Computed values

According to GGA-PBEsol, W4MoN5 [Amm2] has an electronic DOS in a window of about ±0.4 eV centered on the Fermi energy of 0.508 states/eV per atom, a GH of 173.7 GPa, a modulus of elasticity (Hill average) of 455.1 GPa and a ν (Hill average) of 0.310. At the GGA-PBE level, Ga2BAs3 (100) [Imm2] (t_film = 7.6 Å) shows a surface energy per unit area of 0.54 J m-2. At the PBE+D3 level, ordered Sn0.5Ge0.5O2 (010) [Cmmm] (t_film = 13.3 Å) shows a VBM depth below vacuum of 7.43 eV. According to PBE+D3(BJ), a neutral W vacancy defect (Vac_W) in ordered W0.5Mo0.5S0.5Se1.5 [P3m1] ((0001)-oriented, in-plane biaxial strain of -2%, supercell size 24 atoms) (remark: doubtful: the moment doesn't fit the electron count, so bands are partly filled on this k-mesh) has a net μ_spin per cell of 1.126 Bohr magnetons and a max. atomic spin moment ms of 0.167 Bohr magnetons. Measurements on bulk SnO2 (rutile, P42/mnm) find a band gap of 3.8 eV (powder, UV-vis-NIR diffuse reflectance). At the HSE06@PBE level, SnO2 (0001) [P3_221] (t_film = 10.6 Å) shows a theoretical Eg of 3.34 eV. At the RPBE level, Zr2CN (010) [C2/m] (t_film = 8.2 Å) shows an electronic DOS in a window of about ±0.2 eV centered on the Fermi energy of 0.305 states/eV per atom. At the PET-OMAD-S (machine-learned potential) level, ordered Ta0.5Nb0.5N [P-6m2] shows a B0 of 306 GPa. At the SCAN level, ordered Hf0.5Ti0.5WO4 [P1] (remark: doubtful: it includes the strain energy of another functional's geometry) shows a formation energy referenced to the Pc phases of HfWO4 and TiWO4 of 3.129 meV/atom. According to r²SCAN, La-site Lu (Lu_La) in RbLaS2 [R-3m] (1/7 substitution) has an a of 4.269 angstrom, a cell parameter along the c axis of 22.98 angstrom, an average distance from the dopant site to its 6 nearest neighbors of 2.756 angstrom and a relative change in volume per atom of -2.187 %. At the PBEsol+U level, pseudobrookite-type MgTi2O5 (001) (t_film = 5.0 Å) (remark: doubtful: it includes the strain energy of another functional's geometry) shows a surface energy per unit area of 1.60 J m-2. According to GGA-PBEsol, orthorhombic NiGe [Pnma] has an electronic DOS in a window of about ±0.2 eV centered on the Fermi energy of 0.273 states/eV per atom. When Te (P3121) is measured, the vacancy formation energy is 0.8 eV (single crystal, approximate, from quenched-in acceptor concentration attributed to vacancies, quenching). At the GGA-PBE level, the neutral vacancy (Vac_Te) in trigonal Te [P3_121] (27-atom simulation cell, with respect to the elemental phases) (remark: doubtful: it includes the strain energy of another functional's geometry) shows a formation enthalpy of 0.29 eV. At the r2SCAN+D3(BJ) level, a sheet of BeCl2 [P-3m1] (2 layers) shows a VBM depth below vacuum of 7.98 eV. According to LDA, ordered YSc0.5Al1.5N3 [Pmmm] has a hole effective mass mh* harmonically averaged over directions of 0.273 mₑ. According to MACE-MPA-0 (machine-learned potential), In2ScGa3N6 [Cm] has a θD from elastic constants of 446.5 K. According to GGA-PBEsol, InGa2N3 [Cmc2_1] (remark: doubtful) has a total (electronic + ionic) dielectric constant of 11.9. At the PET-MAD-S 1.6 (machine-learned potential) level, a neutral Ru vacancy defect (Vac_Ru) in RuBr3 [P6_3/mcm] (Ru-rich environment, 24 atoms per supercell) (remark: doubtful: it includes the strain energy of another functional's geometry) shows a formation enthalpy of 2.09 eV. At the GGA-PBEsol level, ordered PtGe0.5Si0.5 (010) [Pmc2_1] (t_film = 12.0 Å) shows a surface energy per unit area of 1.96 J m-2. When OsSi (P213) is measured, a = 4.728 Å (powder) and the density is 13.71 g/cm³ (FeSi type). At the r²SCAN level, FeSi-type OsSi [P2_13] shows an a of 4.765 angstrom, a density of 13.41 g/cm3, a mean nearest-neighbour (NN) spacing of 2.376 angstrom and a shortest interatomic distance of 2.376 angstrom. According to GGA-PBE, a (100) slab of HfTi2 (thickness ≈ 7 Å, indexed as {111} in the underlying cubic cell, Nb substituted for the outermost Ti) has an electronic DOS in a window of about ±0.2 eV centered on the Fermi energy of 1.513 states/eV per atom. According to r²SCAN, Nb3S4 (0001) [P6_3/m] (t_film = 6.7 Å) has a mean nearest-neighbour (NN) spacing of 2.401 angstrom, a slab thickness d between the centres of the outermost atoms of 5.941 angstrom and a shortest interatomic distance of 2.303 angstrom. At the GGA-PBE level, the (100) surface of IrNiGe2 [Pmn21] (3.6 Å film) shows an electronic DOS in a window of about ±0.2 eV centered on the Fermi energy of 0.735 states/eV per atom. When Co (phase not stated) is measured, the mean surface energy is 2.282 J/m² (high temperature, printed temperature unit doubtful). According to MACE-MPA-0 (machine-learned potential), dhcp Co (0001) [P6_3/mmc] (t_film = 4.0 Å) has a surface energy per unit area of 2.22 J m-2. According to GGA-PBE, Hf2S [P6_3/mmc] has a formation energy of -1.03 eV per atom. According to MACE-MPA-0 (machine-learned potential), cubic Na3SbSe4 [I-43m] has a formation energy of -0.75 eV per atom. At the PBE+D3(BJ) level, a sheet of Hf2Se3S [Cm] (1 layer) shows an electron affinity χ of 5.04 eV. According to LDA, a 2D form of 1T'-MoTe2 (3 monolayers) has an electronic DOS in a window of about ±0.2 eV centered on the Fermi energy of 0.320 states/eV per atom. Measurements on MgCu2O3 (Pmmn) find an ordered moment of 0.32 μB (for Cu, very low temperature). According to GGA-PBE, MgCu2O3 [Pmmn] has an electronic DOS in a window of about ±0.4 eV centered on the Fermi energy of 0.375 states/eV per atom and a max. atomic spin moment ms of 0.088 Bohr magnetons. Measurements on Hf (P63/mmc) find a work function of 3.53 eV (thermionic). At the GGA-PBE level, Hf (0001) [P6/mmm] (t_film = 7.1 Å) shows a work function of 3.21 eV. At the GGA-PBE level, a neutral interstitial H atom (H_i) in Nb2AlC MAX phase [P6_3/mmc] (32-atom simulation cell, with respect to the elemental phases) shows a formation enthalpy of 0.16 eV. At the r²SCAN level, PdNiGeSi (010) [P2_1/m] (t_film = 5.1 Å) shows a work function of 4.55 eV. According to PBE+D4, a (100) slab of SrAl4 (ca. 9 Å thick, outermost strontium exchanged for barium) (remark: doubtful) has an electronic DOS in a window of about ±0.2 eV centered on the Fermi energy of 0.444 states/eV per atom.